Q: What does HISS give for RbKCaSnO4 [P2/m, no. 10] (+3% biaxial strain parallel to (001), zero out-of-plane strain)?
A: The calculated lowest direct bandgap is 4.349 eV.

Experimentally, In3Al2P5 (alloy, P63mc) has a band gap of 2.23 eV (nanostructure, 300 K, photoluminescence).
Q: What does DFT-PBEsol give for In3Al2P5 [I-4m2] (+2% biaxial strain in the (001) plane, other dimensions held)?
A: The calculated lowest direct bandgap is 1.089 eV.

Task: estimate the DFT (LDA) result for GeSb2S4 [R-3m, no. 166] ((0001) plane strained biaxially by -3%).
Answer: calculated lowest direct bandgap 0.455 eV

Q: What does HISS+SOC give for LaGaSe2 [P2_1, no. 4] (at 4 GPa)?
A: The calculated lowest direct bandgap is 1.518 eV.

In experiments on unstrained MgSe (zinc blende, F-43m), the band gap is 4.05 eV (300 K).
Q: What does DFT-HSE06 give for zinc-blende magnesium selenide [F-43m, no. 216] (+2.4% biaxial strain parallel to (111), zero out-of-plane strain)?
A: The calculated lowest direct bandgap is 3.313 eV.

Q: What does r2SCAN+D3(BJ) give for C2INO [P-1, no. 2]?
A: The calculated lowest direct bandgap is 2.324 eV.

Task: estimate the mBJ result for SnGe2O6 [Ima2, no. 46] (using the SnSi2O6 cell parameters).
Answer: calculated lowest direct bandgap 4.764 eV

Q: What does r2SCAN+SOC give for BeZnCd4Te6 [Cm, no. 8]?
A: The calculated lowest direct bandgap is 1.359 eV.